First-principles data

Within r2SCAN, Cd₁₅Cu₈Li₆ (R-3m) (wavelength: 633, thickness: 10) is found to have a CIELAB b* of 23, a chroma of 24, a solar absorption efficiency of a flat surface of 19 %, a luminous transmittance in daylight (10 nm film) of 51 %, a photon-energy span of the hyperbolic band of 0.00 eV and a reflectance contrast between polarisations at 633 nm of 3 points.

MoTcRh2 (P-6m2) was studied in r2SCAN, where its volume per atom equals 14.2 Å³ per atom.

In the lab, TbH2 (Fm-3m) shows a formation enthalpy of -50.9 kcal/mol (from dissociation pressures). Within r2SCAN, TbH2 (Fm-3m) is found to have a formation energy per atom of -0.80 eV/atom.

BeZrB (Pmma) was studied in r2SCAN, where its volume per atom equals 11.8 Å³ per atom.

AlCu₄₂Ni₈Pa₁₄ (P-6) was studied in r2SCAN, where its volume per atom equals 14.9 Å³ per atom.

Ga₂Ca₃N₄ (Pnnm) was studied in r2SCAN, where its formation energy per atom equals -0.93 eV/atom.

SrGe₂Se₃ (P-3m1) was studied in r2SCAN+rVV10 (remark: without LO-TO splitting), where its highest optical phonon frequency at Γ equals 194 cm-1.

Measurements on BaC4O4 (I4/mcm) find a volume of 13.94 Å³/atom (diffraction). BaC4O4 (I-4m2) was studied in r2SCAN, where its volume per atom equals 15.8 Å³ per atom.

Within phonons alone in r2SCAN, at 300 K, Cd₃Sc (P6₃/mmc) is found to have an electron mean free path λ at 300 K (r2SCAN) of 8.5 nm.

Within r2SCAN+rVV10, PdPt2In2Ga (Cmmm) is found to have a transport spin polarisation P_t (negative for minority spin) of 0.0 %, a root-mean-square band velocity at E_F of 9.94 10⁵ m/s, a smallest principal plasma frequency of 2.65 eV, a ρ_0λ of 16.0 10⁻¹⁶ Ω m², a ρ × λ (best axis) of 6.4 10⁻¹⁶ Ω m² and a ρλ figure of merit along the least favorable axis of 68.1 10⁻¹⁶ Ω m².

Ir₃Mg₂Ge (P-3m1) was studied in PBEsol, where its electron–phonon coupling constant times mean square phonon energy equals 43 meV² and its logarithmically averaged phonon energy ħω_log equals 15.1 meV.

AcTc2Si2 (I4/mmm) was studied in PBEsol, where its logarithmically averaged phonon energy ħω_log equals 14.3 meV, its London penetration depth λ_L in the clean limit equals 66 nm, its clean-limit coherence length equals 94 nm, its superconducting gap anisotropy on the Fermi surface equals 74 % and its electron–phonon coupling constant times mean square phonon energy equals 271 meV².

As measured, Y2WO6 (P21/m) has a density of 6630 kg/m³. Within r2SCAN, yttrium oxytungstate (P2₁2₁2₁) is found to have a mass density of 6.50 g/cc, an energy above the convex hull of competing phases of 16 meV per atom and a cohesion energy of 7.00 eV/atom.

Within r2SCAN, Mg5InGa (P4/mmm) is found to have a mass density of 3.30 g/cc, a cohesion energy of 2.10 eV/atom and a N(E_F) of 0.303 per eV per atom.

Within PBEsol, fluorite-type lutetium dihydride (Fm-3m) is found to have a minimum eigenvalue of the electron-phonon resistivity tensor ρ_e-ph at 300 K of 11.55 μΩ cm, a ρ_max/ρ_min over crystal directions of 1.00, a phonon-limited electrical resistivity at 77 K from the Ziman formula of 1.97 μΩ cm, a phonon-limited TCR at 300 K of 0.40 % per K, a Drude relaxation time at 300 K of 16.0 fs and a DFT-PBEsol intraband plasma frequency of 5.14 eV.

InSb₂Te (R-3m) was studied in PBE, where its calculated electronic band gap equals 0.00 eV.